Relaxed structures from a DFT study of S on O's site in ZrO2 (Pca21)

They can include metastable forms and reference structures, such as a clean host or a free molecule. Learned potentials proposed many of the starting structures, and made any amorphous part.

A periodic cell (O63SZr32, charge +2), relaxed in r2SCAN with forces of up to 0.34 eV/Å left:
96
Lattice="10.5722 0 0 5.2861 -10.1442 0 5.2861 0 -10.1948" pbc="T T T"
O 19.857 -10.016 -9.025
O 6.711 -0.038 -8.955
O 14.684 -9.971 -8.909
O 12.009 -5.263 -8.885
O 17.287 -5.308 -8.91
O 14.652 -4.909 -8.909
O 9.257 -4.838 -8.942
O 11.95 -0.28 -8.934
O 16.663 -7.94 -8.397
O 13.856 -7.31 -8.375
O 5.973 -2.848 -8.407
O 13.907 -2.18 -8.387
O 11.216 -3.004 -8.292
O 8.601 -2.135 -8.32
S 10.556 -8.059 -8.155
O 8.965 -7.418 -8.229
Zr 7.684 -3.847 -7.67
Zr 5.122 -1.146 -7.675
Zr 13.209 -9.062 -7.577
Zr 18.241 -9.1 -7.637
Zr 15.695 -6.261 -7.643
Zr 13.118 -3.856 -7.627
Zr 10.421 -1.25 -7.644
Zr 10.427 -5.768 -7.499
O 14.488 -9.992 -6.36
O 9.155 -9.947 -6.389
O 6.491 -5.254 -6.377
O 14.446 -4.901 -6.36
O 6.55 -0.207 -6.39
O 11.8 -0.19 -6.384
O 11.853 -5.141 -6.267
O 9.103 -4.735 -6.317
O 12.537 -7.952 -5.858
O 4.587 -2.189 -5.873
O 7.238 -7.953 -5.843
O 15.15 -7.289 -5.849
O 7.199 -2.878 -5.828
O 12.523 -2.829 -5.809
O 9.893 -2.147 -5.755
O 9.919 -7.081 -5.694
Zr 10.744 -8.898 -5.161
Zr 16.043 -8.954 -5.08
Zr 8.091 -6.255 -5.082
Zr 13.394 -6.251 -5.071
Zr 5.448 -3.877 -5.095
Zr 8.071 -1.207 -5.089
Zr 13.417 -1.175 -5.092
Zr 10.757 -3.801 -4.985
O 14.625 -9.949 -3.855
O 9.379 -9.928 -3.838
O 6.714 -5.262 -3.812
O 12.026 -5.246 -3.779
O 9.359 -4.867 -3.788
O 14.66 -4.888 -3.813
O 6.7 -0.171 -3.847
O 12.009 -0.187 -3.849
O 11.295 -7.942 -3.302
O 13.945 -7.262 -3.29
O 8.623 -7.249 -3.251
O 6.012 -2.875 -3.271
O 3.382 -2.183 -3.281
O 8.643 -2.21 -3.28
O 5.998 -7.989 -3.25
O 11.322 -2.884 -3.211
Zr 7.808 -8.976 -2.572
Zr 13.038 -8.949 -2.599
Zr 5.144 -6.267 -2.555
Zr 10.41 -6.259 -2.567
Zr 5.141 -1.168 -2.573
Zr 10.395 -1.188 -2.614
Zr 7.771 -3.913 -2.545
Zr 13.097 -3.88 -2.537
O 14.435 -9.996 -1.363
O 9.164 -9.961 -1.27
O 6.51 -5.286 -1.257
O 11.814 -5.281 -1.266
O 3.885 -4.902 -1.28
O 9.156 -4.898 -1.258
O 1.271 -0.286 -1.339
O 6.523 -0.188 -1.292
O 4.529 -7.289 -0.755
O 9.862 -2.202 -0.757
O 7.177 -7.979 -0.726
O 12.516 -7.963 -0.724
O 9.855 -7.281 -0.727
O 1.969 -2.924 -0.673
O 7.208 -2.919 -0.704
O 4.583 -2.191 -0.713
Zr 5.409 -9.064 -0.249
Zr 13.352 -6.225 -0.077
Zr 8.087 -1.207 -0.054
Zr 10.742 -8.976 -0.028
Zr 8.089 -6.284 -0.01
Zr 5.455 -3.891 -0.026
Zr 10.724 -3.894 -0.026
Zr 2.816 -1.189 -0.003

A periodic cell (O63SZr32, charge -3, atomic moments summing to 0.8 μB), relaxed in r2SCAN with forces of up to 0.29 eV/Å left:
96
Lattice="10.5722 0 0 5.2861 -10.1442 0 5.2861 0 -10.1948" pbc="T T T"
Zr 16.028 -8.966 -10.175
Zr 18.662 -6.244 -10.188
Zr 13.261 -1.314 -10.077
O 19.919 -10.03 -8.997
O 11.924 -5.178 -8.958
O 9.241 -4.61 -8.993
O 6.755 -0.229 -8.975
O 14.715 -10.032 -8.925
O 17.204 -5.25 -8.949
O 14.582 -4.905 -8.946
O 11.57 -2.537 -8.871
O 12.078 -0.025 -8.941
O 16.546 -7.921 -8.354
O 13.924 -7.301 -8.381
O 5.986 -2.871 -8.377
O 8.521 -7.069 -8.329
O 13.981 -2.198 -8.305
O 8.654 -2.14 -8.286
S 11.082 -8.037 -8.089
Zr 18.383 -8.874 -7.685
Zr 15.672 -6.215 -7.672
Zr 7.708 -3.88 -7.662
Zr 5.154 -1.141 -7.68
Zr 13.23 -9.082 -7.648
Zr 10.31 -5.809 -7.554
Zr 12.899 -3.865 -7.596
Zr 10.481 -1.397 -7.54
O 9.2 -9.898 -6.406
O 6.49 -5.263 -6.393
O 14.472 -4.841 -6.385
O 6.607 -0.26 -6.387
O 11.86 -0.165 -6.411
O 14.542 -9.978 -6.344
O 11.976 -5.419 -6.298
O 9.02 -4.755 -6.246
O 7.246 -7.969 -5.805
O 15.198 -7.253 -5.818
O 7.193 -2.876 -5.796
O 12.513 -2.8 -5.833
O 4.604 -2.128 -5.813
O 12.661 -8.083 -5.673
O 9.886 -2.113 -5.68
O 9.874 -7.115 -5.641
Zr 10.797 -8.879 -5.195
Zr 10.774 -3.932 -5.19
Zr 16.047 -8.991 -5.126
Zr 8.069 -6.264 -5.074
Zr 13.427 -6.27 -5.095
Zr 5.426 -3.868 -5.138
Zr 8.092 -1.186 -5.095
Zr 13.414 -1.122 -5.142
O 9.357 -9.909 -3.856
O 11.991 -0.192 -3.857
O 14.629 -9.945 -3.814
O 6.662 -5.275 -3.847
O 12.008 -5.266 -3.799
O 9.35 -4.89 -3.801
O 14.631 -4.886 -3.833
O 6.689 -0.192 -3.826
O 5.984 -7.987 -3.271
O 11.256 -7.964 -3.264
O 5.965 -2.893 -3.305
O 11.287 -2.889 -3.251
O 3.335 -2.173 -3.311
O 8.613 -2.201 -3.286
O 13.915 -7.272 -3.233
O 8.58 -7.236 -3.199
Zr 7.768 -8.979 -2.567
Zr 5.094 -6.286 -2.574
Zr 10.403 -6.257 -2.564
Zr 7.772 -3.929 -2.628
Zr 13.035 -3.873 -2.559
Zr 5.116 -1.17 -2.606
Zr 10.36 -1.231 -2.573
Zr 13.027 -8.981 -2.549
O 9.129 -9.963 -1.28
O 14.37 -10.018 -1.295
O 6.51 -5.327 -1.31
O 11.77 -5.255 -1.279
O 3.866 -4.928 -1.314
O 9.12 -4.903 -1.278
O 1.224 -0.263 -1.334
O 6.445 -0.197 -1.269
O 7.228 -2.913 -0.924
O 4.547 -7.321 -0.758
O 4.535 -2.229 -0.836
O 7.195 -8.002 -0.721
O 12.487 -7.931 -0.738
O 9.843 -7.263 -0.712
O 1.937 -2.913 -0.698
O 9.839 -2.207 -0.714
Zr 5.391 -9.073 -0.146
Zr 5.483 -3.893 -0.121
Zr 8.065 -6.281 -0.001
Zr 10.688 -3.91 -0.012
Zr 2.846 -1.224 -0.01

A periodic cell (O63SZr32, charge +3, atomic moments summing to 0.8 μB), relaxed in r2SCAN with forces of up to 0.35 eV/Å left:
96
Lattice="10.5722 0 0 5.2861 -10.1442 0 5.2861 0 -10.1948" pbc="T T T"
Zr 8.114 -1.201 -10.191
O 19.882 -9.988 -9.001
O 6.692 0.001 -8.958
O 14.688 -9.98 -8.905
O 11.993 -5.304 -8.855
O 17.279 -5.31 -8.905
O 9.259 -4.86 -8.913
O 14.643 -4.904 -8.903
O 11.952 -0.29 -8.928
S 10.458 -7.944 -8.379
O 16.662 -7.94 -8.403
O 13.86 -7.312 -8.39
O 5.973 -2.849 -8.412
O 13.902 -2.165 -8.381
O 8.928 -7.401 -8.316
O 11.209 -3.033 -8.271
O 8.598 -2.132 -8.308
Zr 7.677 -3.845 -7.671
Zr 5.127 -1.168 -7.663
Zr 13.224 -9.052 -7.581
Zr 18.211 -9.115 -7.626
Zr 15.692 -6.261 -7.638
Zr 13.125 -3.849 -7.617
Zr 10.419 -1.263 -7.635
Zr 10.425 -5.725 -7.416
O 14.483 -9.992 -6.358
O 9.179 -9.905 -6.401
O 6.492 -5.251 -6.37
O 14.445 -4.9 -6.35
O 6.525 -0.154 -6.405
O 11.8 -0.189 -6.381
O 9.1 -4.706 -6.291
O 11.859 -5.107 -6.233
O 7.235 -7.944 -5.857
O 12.489 -7.908 -5.92
O 4.588 -2.181 -5.873
O 15.139 -7.296 -5.848
O 9.903 -7.104 -5.78
O 7.184 -2.859 -5.842
O 12.526 -2.809 -5.803
O 9.9 -2.131 -5.737
Zr 16.04 -8.952 -5.072
Zr 10.744 -8.898 -5.123
Zr 8.083 -6.254 -5.076
Zr 13.396 -6.254 -5.057
Zr 5.448 -3.874 -5.086
Zr 8.067 -1.206 -5.092
Zr 13.429 -1.168 -5.089
Zr 10.764 -3.771 -4.948
O 14.623 -9.949 -3.854
O 12.012 -0.184 -3.855
O 9.385 -9.938 -3.83
O 6.717 -5.269 -3.803
O 12.038 -5.242 -3.763
O 9.368 -4.882 -3.786
O 14.67 -4.892 -3.804
O 6.702 -0.172 -3.848
O 11.313 -7.927 -3.321
O 8.645 -7.268 -3.287
O 13.956 -7.269 -3.28
O 6.021 -2.881 -3.268
O 3.389 -2.188 -3.285
O 8.652 -2.224 -3.296
O 6.003 -7.999 -3.235
O 11.333 -2.891 -3.184
Zr 7.827 -8.98 -2.576
Zr 13.038 -8.954 -2.592
Zr 5.154 -6.269 -2.552
Zr 10.418 -6.255 -2.557
Zr 5.147 -1.182 -2.563
Zr 10.39 -1.203 -2.628
Zr 7.774 -3.914 -2.54
Zr 13.114 -3.879 -2.523
O 14.437 -10.014 -1.369
O 1.3 -0.329 -1.362
O 9.172 -9.971 -1.266
O 11.812 -5.279 -1.26
O 3.892 -4.918 -1.267
O 9.158 -4.898 -1.256
O 6.528 -0.194 -1.286
O 6.513 -5.293 -1.241
O 9.864 -2.196 -0.75
O 7.175 -7.991 -0.727
O 12.516 -7.963 -0.735
O 4.536 -7.315 -0.734
O 9.85 -7.291 -0.742
O 7.207 -2.926 -0.693
O 4.583 -2.206 -0.706
O 1.982 -2.942 -0.649
Zr 5.433 -9.132 -0.318
Zr 13.326 -6.22 -0.086
Zr 8.081 -1.225 -0.05
Zr 10.74 -8.98 -0.027
Zr 8.098 -6.284 -0.013
Zr 5.45 -3.909 -0.01
Zr 10.723 -3.893 -0.027
